Sn$_{4}$SiGe$_{5}$ (Imm2, no. 44) / LAK (remark: doubtful) / electronic density of states near the Fermi level (within about 0.2 eV): 0.026 states/eV per atom
D019 trititanium aluminide, -1.5% biaxial strain parallel to (0001) / r2SCAN / E$_{strained}$ − E$_{unstrained}$: 6.592 meV atom⁻¹ / mean in-plane normal stress in the tension-positive convention: -3.922 GPa
GaSb (R-3m) / PBEsol (remark: doubtful: the k-mesh, or the interpolation on it, may be too coarse) / density ρ: 6.942 g/cc / ⟨d$_{NN}$⟩: 3.143 Å / cell parameter a: 3.234 Å / unit cell dimension c: 15.17 Å / average distance from the Ga site to its 12 nearest neighbors: 3.188 Å; vs experiment: GaSb (F-43m): density = 5.619 g/cm³ (single crystal, 293 K)
TaNb6N7 (P-6m2) / PET-MAD-S 1.6 (machine-learned potential) / volume: 10.9 A^3/atom
Fe$_{2}$MnAsO$_{6}$ (R3, no. 146) / PBE+U / cell parameter a: 5.225 Å / unit cell dimension c: 13.74 Å
In$_{2}$Ga$_{2}$AlP$_{5}$ (Cm, no. 8), +2% equibiaxial strain in (010), other strain components zero / PBEsol / ⟨d$_{NN}$⟩: 2.425 Å / minimum distance from P to its nearest neighbors: 2.377 Å / longest P–X distance (X = first-shell neighbor): 2.588 Å
protoenstatite (magnesium metasilicate) / LDA / cell parameter a: 9.194 Å / length of lattice vector b: 8.621 Å / unit cell dimension c: 5.276 Å / density ρ: 3.189 g/cc / ⟨d$_{NN}$⟩: 1.688 Å / minimum distance from Mg to any other atom: 1.983 Å; vs experiment: a = 9.257, b = 8.739, c = 5.319 Å (298 K, diffraction, on the paper's own axes), density = 3.101 g/cm³ (protoenstatite, X-ray density)
lead scandium tantalate (P4/mmm, no. 123) / PBEsol / ΔH$_{f}$: -2.41 eV atom⁻¹
KBTe$_{2}$ (Cm, no. 8), under 5 GPa pressure / PBEsol / electronic density of states near the Fermi level (within about 0.2 eV): 0.321 states/eV per atom / mean Fermi velocity ⟨v$_{F}$⟩: 5.413 10⁵ m/s
hexagonal lanthanum oxysulfide, +1.2% biaxial strain parallel to (11$\bar{2}$0) / PBEsol / cell parameter a: 4.041 Å / unit cell dimension c: 6.954 Å / density ρ: 5.837 g/cc / ⟨d$_{NN}$⟩: 2.525 Å / minimum distance from S to its nearest neighbors: 3.021 Å / longest S–X distance (X = first-shell neighbor): 3.052 Å; vs experiment: unstrained La2O2S (P-3m1): density = 5730 kg/m³; unstrained La2O2S (hexagonal, P-3m1): a = 4.051, c = 6.943 Å
Pt2Si (I4/mmm), +1.2% biaxial strain in the (110) plane / PBEsol / lowest optical phonon frequency at Γ (imaginary shown as negative): 127.5 cm^-1
gallium nitride (P6$_{3}$/mmc, no. 194) / GFN1-xTB (tight binding) / volume: 11.3 A^3/atom; vs experiment: GaN (P63mc): volume = 11.52 Å³/atom (diffraction)